Computed values

rMGGAC predicts that Ru3CrLa2P4 (#115) has a spin polarization near EF of 1.39 % and a highest spin moment of any atom of 3.393 μB.

AM05 gives CoFeB2 (#26) a spin polarization near EF of -64.88 % and a highest spin moment of any atom of 0.993 μB.

GGA-PBEsol predicts that Ir2FeHf3 (#123) (-2.4% biaxial strain in the (001) plane) has a spin polarization near EF of 8.94 %, a highest spin moment of any atom of 0.937 μB, a strain-induced change in total energy of 7.938 meV atom⁻¹ and an average in-plane normal stress (+ tensile, − compressive) of 1.346 GPa.

GGA-PBEsol predicts that Ce2O2S (P-3m1) (+2% biaxial strain in the (0001) plane) (remark: doubtful: the average over energy may be far from the value at the Fermi level itself, and can even change the other way) has a spin polarization near EF of 88.20 %.

GGA-PBEsol predicts that EuIn2 (Imma) has a spin polarization near EF of 82.26 %, a Hill shear modulus of 25.30 GPa, a Young's modulus (Voigt–Reuss–Hill average) of 63.79 GPa, a highest phonon frequency at q = 0 for the cell used in the calculation of 160.9 1/cm, a highest spin moment of any atom of 6.929 μB and a VRH Poisson's ratio of 0.260.

mBEEF predicts that AuCeGe (#186) has a spin polarization near EF of 89.73 % and a highest spin moment of any atom of 0.934 μB. As measured, AuCeGe (P63mc) has an ordered moment of 1.05 μB (for Ce, 1.5 K, neutron powder diffraction).

GGA-PBEsol predicts that Pd6RhMn (#69) (on the lattice of MnRhNi6) has a spin polarization near EF of 29.13 % and a highest spin moment of any atom of 2.636 μB.

rVV10 gives Eu4PdCuZn2 (P-6m2) a spin polarization near EF of 64.18 %, a Hill shear modulus of 11.48 GPa, a Young's modulus (Voigt–Reuss–Hill average) of 30.18 GPa, an elastic stiffness coefficient c11 of 56.23 GPa, an elastic stiffness coefficient c12 of 35.65 GPa and an elastic stiffness coefficient c13 of 16.24 GPa.

GGA-PBEsol gives cubic perovskite VSrO3 (remark: doubtful: the k-mesh, or the interpolation on it, may be too coarse) a spin polarization near EF of 13.76 % and a highest spin moment of any atom of 0.294 μB.

GAM gives Ca3RuO6 (C2/m) (on the lattice of Ba3RuO6) a spin polarization near EF of 99.56 % and a highest spin moment of any atom of 1.416 μB.

r²SCAN predicts that Nb2FeTeS5 (#8) (remark: doubtful) has a spin polarization near EF of -29.36 %.

r²SCAN predicts that In2Ag4YCe (#123) has a spin polarization near EF of 59.63 %.